Computed values

diamond cubic silicon in Fd-3m by AM05 => vL (polycrystal) 8.704 km/s, polycrystalline shear wave velocity 5.178 km/s, θD^el 627.8 K; vs observed: longitudinal speed of sound = 8430 m/s, transverse speed of sound = 5.34 km/s, Debye temperature = 645 K (compiled low-temperature limit)